DFT results

SevenNet-l3i5 (machine-learned potential) gives SnPb3S4 [Cmmm] a volume of 26.6 Å³/atom. GGA-PBEsol predicts that Ta2CS [R-3m] (-3.6% biaxial strain in the (10-10) plane) has a volume of 12.9 Å³/atom. r²SCAN predicts that Al3InN4 [I4/mmm] (remark: doubtful) has a harmonic average of the effective mass of holes over crystal directions of 0.469 m_e. GGA-PBEsol predicts that Na6S5O [P31m] (-0.5% biaxial strain in the (0001) plane) has a unit-cell parameter a of 7.393 Å, a lattice constant c of 5.217 Å, a D_calc of 2.113 g cm⁻³, an average nearest-neighbor distance of 2.263 Å, a minimum distance from O to its nearest neighbors of 1.714 Å and a distance from O to its farthest first-shell neighbor of 1.714 Å. GGA-PBEsol predicts that Ba2SnPbO6 [P4/mmm] has a volume of 14.8 Å³/atom. PET-MAD-S 1.6+D3(BJ) (machine-learned potential) gives SnGeSSe3 [P3m1] (-1% uniaxial strain along [1-100]) a volume of 23.6 Å³/atom. r²SCAN gives Cd2Hg3S3Se2 [R3m] (remark: doubtful: the gap is so narrow that the bands may be crossed or inverted) a calculated VBM–CBM gap of 0.05 eV. PET-OMat-S (machine-learned potential) predicts that rock-salt NbC has a VRH shear modulus G of 149.9 GPa, an isotropic Young's modulus in the Voigt–Reuss–Hill (VRH) scheme of 382.3 GPa, a C11 of 582.1 GPa, a C12 of 134.2 GPa, a C44 of 114.0 GPa and a ν (Hill average) of 0.275. In the lab, NbC (Fm-3m) shows a shear modulus of 188 GPa (B1, 300 K), a Young's modulus of 488 GPa (room-temperature experiment of Brown et al. 1966), a C11 of 620 GPa (rock salt, single crystal), a C12 of 200 GPa (rock salt, single crystal), a C44 of 150 GPa (rock salt, single crystal) and a Poisson's ratio of 0.227. PBE+D3(BJ) predicts that AgH2AlCO5 [Imma] has an E_form of -1.49 eV atom⁻¹. DFT-LDA gives hexagonal close-packed Re (-0.8% uniaxial strain along [1-100]) (remark: doubtful) a mean Fermi velocity ⟨vF⟩ of 5.132 10⁵ m/s. r²SCAN gives SiGe2Sb4 [P21/m] an E_form of 0.35 eV atom⁻¹. DFT-LDA gives Co3Ni3Cd2C2 [P4mm] (+1.5% biaxial strain in the (110) plane, other dimensions held) a calculated VBM–CBM gap of 0.00 eV. optB88-vdW gives SbTe4 [P4/mcc] a calculated VBM–CBM gap of 0.00 eV. GGA-PBEsol gives CuCrS2 [R3m] (-1% biaxial strain in the (0001) plane) a (0001) out-of-plane strain of 0.726 %. MACE-MPA-0 (machine-learned potential) predicts that Sn2Cd4Se3Te3 [Cm] has an E_form of -0.39 eV atom⁻¹. r²SCAN gives MgZnBr4 [Cmmm] a harmonic average of the effective mass of holes over crystal directions of 1.352 m_e. MACE-MPA-0 (machine-learned potential) predicts that CrFeO3 [R-3] (+2.4% uniaxial strain along [0001], other dimensions held) has an elastic strain energy of 3.903 meV/atom and a tension-positive uniaxial stress of 5.087 GPa. GGA-PBE predicts that Na5Cl4Br [R-3m] has an E_form of -1.82 eV atom⁻¹. MACE-MPA-0 (machine-learned potential) predicts that Hg4Zn4S5Se3 [Cm] (+3% uniaxial strain along [100]) has a volume of 25.0 Å³/atom. optB88-vdW gives SrCaAsI [Pmm2] (+1% biaxial strain in the (001) plane) a harmonic average of the effective mass of holes over crystal directions of 0.842 m_e. rVV10 predicts that Pb2TeSe [Pmc2_1] has an E_form of -0.46 eV atom⁻¹. GGA-PBEsol gives Hf2ZrGeO8 [P2/m] a D_calc of 7.658 g cm⁻³, an average nearest-neighbor distance of 1.998 Å, a unit-cell parameter a of 4.717 Å, a unit-cell parameter b of 3.152 Å, a lattice constant c of 9.464 Å and a lattice parameter β (conventional cell) of 90.86 °. GGA-PBE predicts that 27R-SiC [R3m] (+1.5% uniaxial strain along [1-100]) has a volume of 10.6 Å³/atom. When unstrained SiC (27-layer polytype, R3m) is measured, the volume is 10.34 Å³/atom (diffraction). GGA-PBEsol predicts that D019 YAl3 [P6_3/mmc] (remark: without LO-TO splitting) has a highest phonon wavenumber at q = 0 (without LO–TO splitting) of 331 cm-1.